Computed values

cubic ScIr2Hf (space group Fm-3m) by hybrid DFT (HSE06) -> formation energy -1.16 eV/atom
orthorhombic IrGe (space group Pnma) by PET-OMAD-S (machine-learned potential) -> volume 15.4 Å³/atom; vs expt.: volume 15.37 Å³/atom (diffraction)
hexagonal MoMnCu6 (space group P-6m2) by r²SCAN+rVV10 (remark: not the ground state) -> net magnetic moment 0.54 μB/atom
monoclinic Ag2CuPS4 (space group C2) by DFT (LDA) -> calculated band gap 0.98 eV
tetragonal ZrVSb (space group I4/mmm) by DFT-PBEsol -> lowest optical phonon at the zone centre (negative if imaginary) 94.09 cm⁻¹
Ga2Si2O7 (space group C2/m), -1.2% uniaxial strain along [001] by DFT (LDA) -> hole mass (harmonic mean over directions) 1.526 m_e
Sc2GeS (space group P3m1) by MACE-MPA-0 (machine-learned potential) -> bulk modulus 79 GPa
CaLaFe4Ge4 (space group P4/mmm) by DFT-PBEsol -> net magnetic moment 0.22 μB/atom
orthorhombic Bi5As4Se (space group Immm) by DFT (r2SCAN) -> formation energy -0.03 eV/atom
C34H54Se2 (space group P-1) by vdW-DF3-opt1 -> calculated band gap 2.59 eV
monoclinic ordered Cs0.4Na0.6Br (space group C2/m) by PET-MAD-S 1.6+D3(BJ) (machine-learned potential) -> formation energy -2.04 eV/atom
orthorhombic ScAgTiSe4 (space group Imma) by DFT (r2SCAN) -> formation energy -1.28 eV/atom
tetragonal CdIn8 (space group I4/mmm) by MS-B86bl (remark: doubtful) -> density of states within about 0.2 eV of the Fermi level 0.400 states/eV per atom
orthorhombic Al4CO4 (space group Cmc21) by SevenNet-l3i5 (machine-learned potential) -> volume 12.7 Å³/atom; vs expt.: volume 12.46 Å³/atom (diffraction)
monoclinic FeO2I (space group C2/m) by PBEsol+DMFT -> largest lasting moment of a d shell in the paramagnet 4.804 μB, largest instantaneous moment of a d shell 4.822 μB
PbNb2O6 (space group Pmma), on the lattice of BaNb2O6 by DFT-PBEsol -> calculated band gap 1.92 eV
tetragonal ScAg2O4 (space group I41/a), uniaxial strain ε = +1.5% along [001] by DFT-PBEsol (remark: doubtful: the average over energy may be far from the value at the Fermi level itself, and can even change the other way) -> density of states within about 0.4 eV of the Fermi level 0.506 states/eV per atom
trigonal SrMn2Te3 (space group P-3m1) by hybrid DFT (HSE06) (remark: not the ground state) -> largest spin moment on one atom 4.552 μB
TiMnAg6 (space group P4/mmm) by MACE-MPA-0 (machine-learned potential) -> shear modulus (Hill average) 22.82 GPa, Young's modulus (Hill average) 62.85 GPa, elastic constant C11 99.24 GPa, elastic constant C12 72.20 GPa, elastic constant C13 82.31 GPa, elastic constant C33 98.07 GPa
cubic CsRbCdNiF6 (space group F-43m), antiferromagnetic order between adjacent (001) planes by DFT (LDA) -> largest spin moment on one atom 1.633 μB
cubic Rb2LiScH6 (space group Fm-3m) by DFT-PBEsol -> shear modulus (Hill average) 16.58 GPa, Young's modulus (Hill average) 40.42 GPa, Poisson's ratio (Hill average) 0.219, longitudinal speed of sound in a polycrystal 4.213 km/s, transverse speed of sound in a polycrystal 2.526 km/s
trigonal GaAlPAs (space group P3m1) by LDA (VWN) -> mean electron effective mass 0.09 m_e
monoclinic VPtSe3Te (space group Cm) by r²SCAN+D3(BJ) -> volume 22.2 Å³/atom
hexagonal NaGaAsH (space group P63mc) by SevenNet-l3i5 (machine-learned potential) -> elastic constant C44 10.87 GPa, Poisson's ratio (Hill average) 0.292, longitudinal speed of sound in a polycrystal 3.835 km/s, transverse speed of sound in a polycrystal 2.077 km/s, elastic Debye temperature 257.6 K
tetragonal AlPd2Cu (space group P4/mmm) by DFT-PBEsol -> volume 13.4 Å³/atom
tetragonal MgPt5Pd2 (space group I4/mmm) by LDA+SOC -> density of states within about 0.2 eV of the Fermi level 1.011 states/eV per atom
hexagonal Hf4GaGeSi2 (space group P-6m2) by PET-MAD-S 1.6 (machine-learned potential) -> lowest optical phonon at the zone centre (negative if imaginary) 70.09 cm⁻¹
Pb4HgS5 (space group I4) by DFT-PBEsol (remark: doubtful: the gap is so narrow that the bands may be crossed or inverted) -> calculated band gap 0.12 eV
tetragonal WCr2PtC (space group P4/mmm) by hybrid DFT (HSE06) -> net magnetic moment 0.00 μB/atom
cubic YCuO3 (space group Pm-3m) by TM -> volume 10.6 Å³/atom
ZrV2CrC4 (space group R3m) by MACE-MPA-0 (machine-learned potential) -> shear modulus (Hill average) 160.2 GPa, Young's modulus (Hill average) 409.2 GPa, elastic constant C11 481.2 GPa, elastic constant C12 176.5 GPa, elastic constant C13 229.3 GPa, elastic constant C33 533.8 GPa
trigonal Ni3AgCu2 (space group P3m1) by DFT-PBEsol -> volume 11.8 Å³/atom